Computed values

PBEsol gives CrNi4 in I4/m, tetragonal an elastic stiffness constant C33 of 346.9 GPa, an elastic stiffness constant C44 of 171.2 GPa, a polycrystalline Poisson's ratio ν (Hill average) of 0.297, a speed of sound (longitudinal, polycrystalline) of 6.688 km/s, a transverse acoustic velocity vT in polycrystalline form of 3.593 km/s and a Debye temperature (elastic) of 546.9 K. HISS gives InGa3Sb4 in R3m, rhombohedral a calculated smallest direct gap of 0.625 eV. As measured, Ga0.75In0.25Sb (alloy, F-43m) has a band gap of 0.5 eV (polycrystal, 300 K, electrical and optical). PET-OMat-S (machine-learned potential) gives Ta7Mo in Cmmm (-1.6% biaxial strain in the (010) plane) (remark: without LO-TO splitting) a top zone-centre optical mode of 193 1/cm. SCAN gives KBiS2 in P-3m1 an average volume per atom of 27.3 Å^3/atom. In the lab, KBiS2 (R-3m) shows a volume of 27.18 Å³/atom (293 K, diffraction).